{"formula": "AuFeO6Sr2", "sg": "R-3", "xc": "AM05", "remark": "not the ground state", "electronic density of states near the Fermi level (within about 0.2 eV) [states/eV per atom]": 0.266, "spin polarization around the Fermi energy [%]": -21.62, "highest spin moment of any atom [Bohr magnetons]": 2.692}
{"formula": "AgRh", "sg": "Pm-3m", "xc": "LDA+SOC", "electronic density of states near the Fermi level (within about 0.2 eV) [states/eV per atom]": 1.660, "Fermi-surface average of vF [10⁵ m/s]": 2.735, "highest spin moment of any atom [Bohr magnetons]": 0.628}
{"formula": "W3Rh5", "sg": "Amm2", "xc": "N12", "remark": "doubtful: the average over energy may be far from the value at the Fermi level itself, and can even change the other way", "electronic density of states near the Fermi level (within about 0.2 eV) [states/eV per atom]": 0.852}
{"formula": "Ag2Al", "sg": "I4/mmm", "xc": "r²SCAN", "electronic density of states near the Fermi level (within about 0.2 eV) [states/eV per atom]": 0.225}
{"formula": "Cu2P2Ti", "sg": "P-3m1", "xc": "DFT-LDA", "electronic density of states near the Fermi level (within about 0.2 eV) [states/eV per atom]": 0.199}
{"formula": "CaHfPt2", "sg": "P4/mmm", "xc": "mBEEF", "electronic density of states near the Fermi level (within about 0.2 eV) [states/eV per atom]": 0.506, "Fermi-surface average of vF [10⁵ m/s]": 5.881}
{"formula": "Se3TaTeW", "sg": "P3m1", "case": "under +1.5% shear between [0001] and [1-100]", "xc": "HISS", "electronic density of states near the Fermi level (within about 0.2 eV) [states/eV per atom]": 0.377}
{"formula": "BaGa3La2", "sg": "P4/mmm", "case": "fixed CaLa2Ga3 cell", "xc": "r²SCAN+SOC", "electronic density of states near the Fermi level (within about 0.2 eV) [states/eV per atom]": 0.679}
{"formula": "Mn2Sn2Y", "sg": "I4/mmm", "xc": "r²SCAN", "remark": "not the ground state", "electronic density of states near the Fermi level (within about 0.2 eV) [states/eV per atom]": 0.378, "spin polarization around the Fermi energy [%]": -42.94, "highest spin moment of any atom [Bohr magnetons]": 4.067}
{"formula": "GeSi2Ta2V", "sg": "Cmmm", "xc": "r²SCAN+rVV10", "electronic density of states near the Fermi level (within about 0.2 eV) [states/eV per atom]": 0.490}
{"formula": "B2IrTi2", "sg": "P4/mbm", "xc": "TPSS", "electronic density of states near the Fermi level (within about 0.2 eV) [states/eV per atom]": 0.443}
{"formula": "RuNiAgAl2", "sg": "I4mm", "xc": "LDA (VWN)", "electronic density of states near the Fermi level (within about 0.2 eV) [states/eV per atom]": 0.388}
{"formula": "CGe3Pb3Sn", "sg": "P3m1", "xc": "AM05", "electronic density of states near the Fermi level (within about 0.2 eV) [states/eV per atom]": 0.253}
{"formula": "L21 Co2GeMn", "experiment": "ordered moment = 3.25 μB (for Mn, XMCD)", "xc": "HISS", "electronic density of states near the Fermi level (within about 0.2 eV) [states/eV per atom]": 0.395, "spin polarization around the Fermi energy [%]": -51.48, "highest spin moment of any atom [Bohr magnetons]": 4.180}
{"formula": "BaGaZn3", "sg": "I4mm", "xc": "r²SCAN-L", "electronic density of states near the Fermi level (within about 0.2 eV) [states/eV per atom]": 0.567}
{"formula": "ScZr2MgN", "sg": "P4/mmm", "xc": "HSE", "electronic density of states near the Fermi level (within about 0.2 eV) [states/eV per atom]": 0.356, "GH [GPa]": 89.47, "Young's modulus E in the Hill approximation [GPa]": 216.5, "C11 [GPa]": 260.4, "C12 [GPa]": 74.67, "C13 [GPa]": 61.78}
{"formula": "Ta3W5", "sg": "P4/mmm", "xc": "SCAN+rVV10", "electronic density of states near the Fermi level (within about 0.2 eV) [states/eV per atom]": 0.431}
{"formula": "CdPd", "sg": "Pm-3m", "case": "fixed PdIn cell", "xc": "HSE", "electronic density of states near the Fermi level (within about 0.2 eV) [states/eV per atom]": 0.352}
{"formula": "O6Pb2TaZr", "sg": "R3m", "xc": "AM05", "electronic density of states near the Fermi level (within about 0.2 eV) [states/eV per atom]": 0.422}
{"formula": "Ag2Al2La", "sg": "I4/mmm", "xc": "HSE", "electronic density of states near the Fermi level (within about 0.2 eV) [states/eV per atom]": 0.448}
{"formula": "GaMg4Pt2Si", "sg": "P-6m2", "xc": "r²SCAN-L", "electronic density of states near the Fermi level (within about 0.2 eV) [states/eV per atom]": 0.156}
{"formula": "Ge3Pb4Sn", "sg": "Cm", "xc": "v2-sregTM", "electronic density of states near the Fermi level (within about 0.2 eV) [states/eV per atom]": 0.489}
{"formula": "Mg3Rh4Ti", "sg": "R-3m", "xc": "GGA-PBEsol", "electronic density of states near the Fermi level (within about 0.2 eV) [states/eV per atom]": 0.411, "GH [GPa]": 71.76, "Young's modulus E in the Hill approximation [GPa]": 185.6, "C11 [GPa]": 247.6, "C12 [GPa]": 105.8, "C13 [GPa]": 93.82}
{"formula": "MgTi2", "sg": "I4/mmm", "xc": "LDA+SOC", "electronic density of states near the Fermi level (within about 0.2 eV) [states/eV per atom]": 0.624, "Fermi-surface average of vF [10⁵ m/s]": 2.700}